Simulation summary

At the DFT-r2SCAN level, CaMgTl2BrCl5 (P1) shows a mean long-wavelength refractive index of 1.858.
At the DFT-r2SCAN level, Ti3O (R-3c) (on the lattice of Zr3O) (remark: without LO-TO splitting) shows a highest optical phonon frequency at Γ of 304 cm^-1.
At the LDA (VWN) level, Ti2WNi (Fm-3m) (+0.5% uniaxial strain along [001]) shows a DOS within ~0.2 eV of EF of 0.516 states/eV per atom and an avg. Fermi velocity vF of 3.049 10⁵ m/s.
According to optPBE-vdW, Hf3NiN (Cmcm) has a DOS within ~0.2 eV of EF of 0.454 states/eV per atom.
According to GW (G0W0@r2SCAN), Rb2CaCd2Te4 (C2/m) (in the unit cell of Cs2CaCd2Te4) has a calculated band-gap energy of 2.6 eV.
At the DFT-PBEsol level, RbLiHgTe2 (I-4m2) shows a lowest zone-center optical phonon frequency (negative if imaginary) of 45.24 cm^-1.
According to HSE06+D3(BJ), RbTaOI3Br (P1) has a K0 of 20 GPa.
According to PET-OMAD-S (machine-learned potential), PtAl3 (Pm-3m) has an average volume per atom of 15 Å³ per atom.
At the DFT-PBEsol level, GaAl2N3 (I-4m2) (uniaxially strained by -3% along [001]) shows a static dielectric constant of 9.
At the HSE06+BSE level, Cs2NaAsCl6 (Fm-3m) shows a n at 589 nm including e–h interaction of 2.088.
At the DFT (LDA) level, InAl3N2As2 (Cm) (remark: doubtful: it includes the strain energy of another functional's geometry) shows a ΔHf of -0.5 eV per atom.
According to MACE-MPA-0 (machine-learned potential), Ti4GaC2S (P-6m2) has an average volume per atom of 13 Å³ per atom.
According to DFT-PBEsol, V5Ir (Cmmm) has a room-temperature resistivity of 13 micro-ohm cm.
According to DFT (LDA), IrRh3Cu (Cm) has a DOS within ~0.4 eV of EF of 1.111 states/eV per atom.
According to DFT-HSE06, LiAlSe2O8 (C2/m) has a calculated band-gap energy of 5.2 eV.
At the AK13 level, CsZnTlF4 (I4mm) (remark: doubtful) shows an orientationally averaged effective hole mass (harmonic average) of 4.619 mₑ.
According to HSEsol, ZrIn3 (I4/mmm) (+2.4% biaxial strain in the (001) plane) has a calculated band-gap energy of 0.0 eV.
At the DFT-PBEsol level, Ti2Sn (P63/mmc) (at 8 GPa) shows an average volume per atom of 17 Å³ per atom. Experiment gives Ti2Sn (P63/mmc) at ambient pressure a volume of 17.81 Å³/atom (diffraction).
At the DFT-PBEsol level, SrCa2Bi2 (P-3m1) shows an orientationally averaged effective hole mass (harmonic average) of 0.232 mₑ, a shear modulus (VRH average) of 15.41 GPa, an E_VRH of 39.40 GPa, an elastic stiffness constant C11 of 53.84 GPa and an elastic stiffness constant C12 of 24.04 GPa.
According to DFT-HSE06, ordered Zn0.5Hg0.5S (Pmn21) ((001) biaxial strain, ε = +0.75%) has a longest Zn bond length in the first coordination shell of 2.428 Å.
At the DFT (LDA) level, hcp Al shows a DOS within ~0.2 eV of EF of 0.407 states/eV per atom, an avg. Fermi velocity vF of 15.13 10⁵ m/s, a Drude plasma energy ħω_p averaged over directions of 12.88 eV, a Drude ħω_p (ab-plane component) of 12.65 eV, an intraband plasma frequency ωp (E ∥ c) of 13.33 eV and a direction-averaged ρλ of 4.698 10⁻¹⁶ Ω m². When Al (Fm-3m) is measured, the plasma energy is 15.1 eV (Drude plasma energy), the plasma energy is 15.2 eV (from fit of measured dielectric function to free-electron model, optical), the plasma energy is 14.8 eV and the product of resistivity and mean free path is 7.6 10⁻¹⁶ Ω m² (single crystal, by Fuchs' model, residual resistivity against thickness).
According to mTASK, Rb2NaTeH (P4/mmm) has an orientationally averaged effective hole mass (harmonic average) of 0.924 mₑ.
According to vdW-DF-cx, Cu3Si (Pm-3m) has a DOS within ~0.2 eV of EF of 0.288 states/eV per atom, an avg. Fermi velocity vF of 9.716 10⁵ m/s and an energy difference ΔE with respect to the I4/mmm phase of 3.36 meV atom⁻¹.
According to PET-MAD-S 1.6 (machine-learned potential), FrAgF5 (C2/m) (-1% biaxial strain in the (010) plane) has a lowest zone-center optical phonon frequency (negative if imaginary) of 39.07 cm^-1.
According to DFT-r2SCAN, Co3Ga2Ge2 (Immm) (remark: without LO-TO splitting) has a highest optical phonon frequency at Γ of 292 cm^-1.
According to DFT-HSE06, chalcopyrite BeSnAs2 (I-42d) has a calculated lowest direct bandgap of 1.556 eV.
At the DFT-HSE06 level, Na2PdO2 (R-3m) shows an average volume per atom of 16 Å³ per atom.
According to DD-PBE0, Na3WO3F3 (R3) (uniaxially strained by +1.2% along [0001]) has a calculated band-gap energy of 8.6 eV.
According to WC, LaTaSbO (P4/nmm) has a calculated band-gap energy of 0.0 eV.
At the DFT-PBEsol level, TiNb2Ru2N5 (P3m1) shows a lowest zone-center optical phonon frequency (negative if imaginary) of -176.0 cm^-1.
At the optB86b-vdW level, Ba2SrCaCu (P4/mmm) (on the lattice of Ba2SrCaAg) shows a DOS within ~0.2 eV of EF of 0.986 states/eV per atom.
At the DFT-PBEsol level, Ag5Sn (P-62m) ((0001) biaxial strain, ε = +2%) (remark: without LO-TO splitting) shows a highest optical phonon frequency at Γ of 166 cm^-1.